Computed values

Compound; Space group; Case; Functional; Result; measured
B2 CoAl; Pm-3m; -; r²SCAN+rVV10; "C33 330 GPa; C44 162 GPa; C66 162 GPa"; -
EuGe3Ir; I4mm, #107; -; rev-vdW-DF2; "cell length a 4.435 Å; length of lattice vector c 10.053 Å"; a = 4.43, c = 10.041 Å (tetragonal BaNiSn3-type, powder XRD)
CsCl-type IrSc; -; -; optB88-vdW; cell length a 3.222 Å; a = 3.205 Å (CsCl type)
spinel CdCr2O4; Fd-3m; -; PBE+U; E_form -2.10 eV per atom; -
ClO3PbV; Pnma, #62; -; r2SCAN; E_form -2.06 eV per atom; -
full-Heusler Ru2SiV; -; -; SCAN; V/N 12.7 Å^3/atom; -
magnesium oxide; Fm-3m, #225; r2SCAN-optimized structure; LAK; calculated band gap 5.96 eV; band gap 7.8 eV (rock-salt, approximate)
monticellite (calcium magnesium orthosilicate); Pnma, #62; -; PBE; E_form -2.95 eV per atom; formation enthalpy -2262.7 kJ/mol (monticellite, 298.15 K)
Bi2Ge3O9; P63/m, #176; -; r2SCAN; E_form -1.63 eV per atom; -
double perovskite Ba2CoO6W; -; -; r²SCAN0; E_form -2.78 eV per atom; -
CrGe2LiO6 pyroxene; -; -; SCAN; calculated smallest direct band-gap energy Eg,dir 3.04 eV; -
CsCl-type cesium iodide; -; -; revTPSS; "modulus of elasticity in shear (isotropic) 6.85 GPa; Young's modulus of a randomly oriented polycrystal 16.8 GPa; ν_iso 0.227; C11 21.9 GPa; C12 4.4 GPa; C13 4.4 GPa"; shear modulus 7.1 GPa (cubic, 293 K, polycrystal average from single-crystal data), Young's modulus 18 GPa (cubic, polycrystal, 293 K), Poisson's ratio 0.268 (CsCl structure, polycrystal, 298 K, Voigt-Reuss-Hill average of single-crystal constants, from single-crystal elastic constants), C11 24.46 GPa (CsCl type, single crystal, 298 K, adiabatic), C12 6.61 GPa (CsCl type, single crystal, 298 K, adiabatic)